Within HSE06, TaCu (space group P4/nmm) is found to have a computed energy gap of 0.00 eV.

Rb$_{3}$LuF$_{6}$(010) (space group C2/m, No. 12) (film thickness 13.1 Å) was studied in PBEsol, where its γ$_{surf}$ equals 0.24 J/m².

Within HSE06, In$_{3}$Ga$_{5}$P$_{8}$ (space group Amm2, No. 38) is found to have a computed max. energy gap near E$_{F}$ of 1.974 eV and a computed occupied-unoccupied gap of 1.974 eV.

Ag$_{3}$In(100) (space group I4/mmm, No. 139) (film thickness 6.2 Å) was studied in r²SCAN, where its γ$_{surf}$ equals 0.90 J/m².

Within rVV10, a neutral B interstitial in vanadium monosulfide (space group P$\bar{6}$m2, No. 187) (36-atom simulation cell, S-rich chemical potentials) (remark: doubtful: it includes the strain energy of another functional's geometry) is found to have a formation enthalpy of 4.20 eV.

Within r2SCAN+rVV10, CaCo4Sn6 (space group I-42m) is found to have a density of states within about 0.4 eV of the Fermi energy of 0.437 states/eV per atom.

Within HSEsol, MgSc$_{2}$MnO$_{6}$(11$\bar{2}$0) (space group R$\bar{3}$, No. 148) (film thickness 7.9 Å) is found to have a magnetic moment per atom of 0.30 Bohr magnetons per atom.

Within HSE06, a substitutional Lu impurity at the Y site in Y$_{2}$Mo$_{2}$O$_{7}$ (space group Fd$\bar{3}$m, No. 227) (on 1 of 8 sublattice sites) is found to have a total spin magnetic moment of the cell of 16 μB and a largest single-site spin moment (m$_{max}$) of 1.329 μB.

Mo$_{2}$Br$_{7}$Cl (space group Cm, No. 8) was studied in rVV10, where its bulk modulus B$_{0}$ equals 23 GPa.

AgCu$_{2}$ (space group I4/mmm, No. 139) was studied in r²SCAN, where its density of states within about 0.4 eV of the Fermi energy equals 0.275 states/eV per atom.

Within LDA, MnCo$_{4}$Ga$_{5}$(110) (space group P4/mmm, No. 123) (film thickness 5.9 Å) (remark: doubtful) is found to have a magnetic moment per atom of 0.33 Bohr magnetons per atom.

Within HSE06, a substitutional Mo impurity at the W site in WV$_{2}$O$_{6}$ (space group P4$_{2}$/mnm, No. 136) (on 1 of 4 sublattice sites) is found to have a density of states within about 0.4 eV of the Fermi energy of 0.079 states/eV per atom, a spin polarization around the Fermi energy of 100 %, a total spin magnetic moment of the cell of 16 μB and a largest single-site spin moment (m$_{max}$) of 1.613 μB.

Within r²SCAN, a (110)-oriented film of SrZrPt$_{2}$ (ca. 10 Å thick, in the ordered crystal's own setting) is found to have a density of states within about 0.2 eV of the Fermi energy of 0.574 states/eV per atom.

A two-dimensional structure of C$_{3}$N$_{2}$H$_{4}$I (space group C2/m, No. 12) (layer count 2) was studied in r2SCAN+D3(BJ) (remark: doubtful), where its hole effective mass m$_{h}$* harmonically averaged over directions equals 8.207 m_0.

Within PBEsol, Hf$_{4}$CN(110) (space group I4$_{1}$md, No. 109) (film thickness 10.7 Å) is found to have a γ$_{surf}$ of 2.79 J/m².

Within HSEsol, fluorite ceria(111) (film thickness 15.6 Å) is found to have a computed lowest direct band-gap energy E$_{dir}$ of 3.626 eV. When bulk CeO2 (cubic fluorite, Fm-3m) is measured, the smallest direct gap is 3.27 eV (powder, UV-vis absorption).

Zr substituting for Hf in Sc3HfPd4 (space group R-3m) (1 in 4) was studied in HSE06, where its density of states within about 0.4 eV of the Fermi energy equals 0.534 states/eV per atom.

Within TASK, KHgTlTe(110) (space group F$\bar{4}$3m, No. 216) (film thickness 5.7 Å) (remark: doubtful: the cells may differ in a second way, such as a distortion that only some of them made, so their differences needn't come from the stated change) is found to have an electron affinity χ of 1.23 eV.

A two-dimensional structure of WSSe (space group Pnnm, No. 58) (1L) was studied in r2SCAN+D3(BJ), where its avg. NN distance r$_{NN}$ equals 2.445 angstrom, its height difference Δz between the highest and lowest atoms equals 3.434 angstrom, its a equals 3.236 angstrom and its cell parameter along the b axis equals 5.593 angstrom.

Within PBEsol, Mg$_{6}$InBi$_{5}$ (space group P$\bar{1}$, No. 2) is found to have an a of 6.688 angstrom, a cell parameter along the b axis of 6.721 angstrom, a unit-cell parameter c of 7.812 angstrom, a crystallographic density D$_{x}$ of 6.731 g cm⁻³, an avg. NN distance r$_{NN}$ of 2.986 angstrom and a shortest interatomic contact of 2.964 angstrom.

A substitutional Fe impurity at the Co site (7-fold site) in Ta$_{4}$Co$_{5}$Sb$_{5}$ (space group I$\bar{4}$, No. 82) (on 1 of 10 sublattice sites) was studied in r²SCAN, where its computed max. energy gap near E$_{F}$ equals 0.710 eV and its computed occupied-unoccupied gap equals 0.710 eV.

Within optB88-vdW, a substitutional Sc impurity at the Nb site in 2H-niobium diselenide (25% Sc-doped) is found to have a density of states within about 0.4 eV of the Fermi energy of 0.784 states/eV per atom.

Within mBEEF, Hf$_{3}$Nb$_{3}$Pd$_{4}$Al$_{6}$ (space group Amm2, No. 38) is found to have a density of states within about 0.4 eV of the Fermi energy of 0.548 states/eV per atom.

MgHgS$_{2}$ (space group R$\bar{3}$m, No. 166) was studied in PBEsol, where its effective mass of electrons equals 0.27 m_0.

Within EV93, In2F3 (space group C2/m) is found to have an effective mass of electrons of 0.68 m_0.

HfAu$_{2}$Zn(110) (space group Fm$\bar{3}$m, No. 225) (film thickness 9.2 Å) was studied in OFR2 (remark: doubtful: it includes the strain energy of another functional's geometry), where its γ$_{surf}$ equals 1.45 J/m².

dititanium carbide (space group P$\bar{3}$m1, No. 164) was studied in r2SCAN+rVV10, where its E$_{f}$ equals -0.75 eV atom⁻¹.

Within LDA, TlCuS (space group P4/nmm, No. 129) (remark: without LO-TO splitting) is found to have a highest Γ-point phonon frequency of 279 cm^-1.

Within PBEsol, a substitutional In impurity at the Au site in Co$_{2}$AuSn (space group Pmmm, No. 47) (12.5% In doping, +1% biaxial strain in the (100) plane ({110} in the parent tetragonal cell)) is found to have an a of 3.556 angstrom, a cell parameter along the b axis of 3.974 angstrom, a unit-cell parameter c of 4.033 angstrom, a mean dopant-site bond length (CN = 12) of 2.746 angstrom and a volume change per atom of 0.450 %.

A substitutional Cr impurity at the Mn site in MnAl$_{12}$ (space group Im$\bar{3}$, No. 204) (on 1 of 4 sublattice sites) was studied in LDA, where its density of states within about 0.4 eV of the Fermi energy equals 0.321 states/eV per atom.

Within r²SCAN, Sc$_{7}$Ge$_{2}$Te$_{2}$(010) (space group Imm2, No. 44) (film thickness 13.7 Å) is found to have a density of states within about 0.2 eV of the Fermi energy of 0.989 states/eV per atom.

Within PBEsol+DMFT, the (100) surface of Ba2Mn3As2O2 (space group I4/mmm) (5.9 Å film) (remark: not the ground state) is found to have a maximum dynamically screened moment of a d shell in the paramagnetic state of 4.682 μB and a largest instantaneous d-shell moment m$_{inst}$ of 4.714 μB.